{"formula": "HfSSe", "sg": "P2/m, no. 10", "xc": "PBE+D3(BJ)", "volume [Å³/atom]": 22.9}
{"formula": "NaCl-type yttrium monoselenide", "xc": "SCAN", "volume [Å³/atom]": 23.8, "observed": "volume 23.19 Å³/atom (diffraction)"}
{"formula": "Ag2TiZn", "sg": "Fm-3m, no. 225", "xc": "PET-OMAD-S (machine-learned potential)", "volume [Å³/atom]": 15.7}
{"formula": "body-centered cubic nickel", "xc": "EAM (force field)", "volume [Å³/atom]": 11.0, "observed": "Ni (Fm-3m): volume 10.94 Å³/atom (diffraction)"}